At the r2SCAN+rVV10 level, the InHgPSe(011̄8) surface (R3m, No. 160) shows a surface energy of 0.58 J m⁻².
At the r2SCAN meta-GGA level, Pd17Ga5Th10O18 (I4/mmm) shows a compression modulus of 180 GPa.
According to r2SCAN+rVV10, AgReO4 (I41/a) has an average volume per atom of 13.5 A^3/atom. Experiment gives it a volume of 14.18 Å³/atom (297 K, diffraction).
At the perturbation theory (r2SCAN) level, Cu₂SiTe₃ (Cc, No. 9) (temperature: 900, bands: hse06, carriers: holes, doping: 19) shows an electronic dielectric constant supplied to AMSET of 14.6.
According to r2SCAN+U, V₂TiAl₂O₁₀ (P1̄, No. 2) has a magnetization M of 0.00 μB per atom.
At the HSE06 hybrid DFT level, luzonite-type In₀.₂₅Ga₀.₇₅N (temperature: 300) shows a κ_L along c at 300 K (HSE06, phonon BTE) of 96.05 W m⁻¹ K⁻¹. In experiments on In0.25Ga0.75N (alloy, P63mc), the thermal conductivity is 2.8 W/(m K) (film, 608 nm, 295 K, time-domain thermoreflectance).
According to r2SCAN meta-GGA, ordered BeTe₀.₈S₀.₂ (I4̄, No. 82) has a crystallographic density D_x of 4.70 g/cm^3, an energy above the convex hull of competing phases of 41 meV per atom and an energy of cohesion of 3.68 eV atom⁻¹.
According to r2SCAN meta-GGA, ErInO3 (P63cm) (remark: 4f moments left out) has a magnetization M of 0.00 μB per atom.
According to r2SCAN+rVV10, the Mg₅Bi₄Y₁₅AsSe₁₅(010) surface (Pmm2, No. 25) has a surface energy of 0.63 J m⁻².
According to HSE06 hybrid DFT, ScAlO₃ (scandium aluminate) (P6₃/mmc, No. 194) has a calculated smallest direct band-gap energy E_g,dir of 6.29 eV.
According to phonons alone in PBEsol, with the spins held in order, at 300 K, AlNi₃Fe₂ (Cmmm, No. 65) has a resistivity due to electron-phonon scattering at 300 K of 8.07 μΩ-cm and a phonon-limited electron MFP at 300 K of 16.9 nm.
According to r2SCAN meta-GGA, Ca3Mg6SnGeSi3 (P63) has a compression modulus of 53 GPa.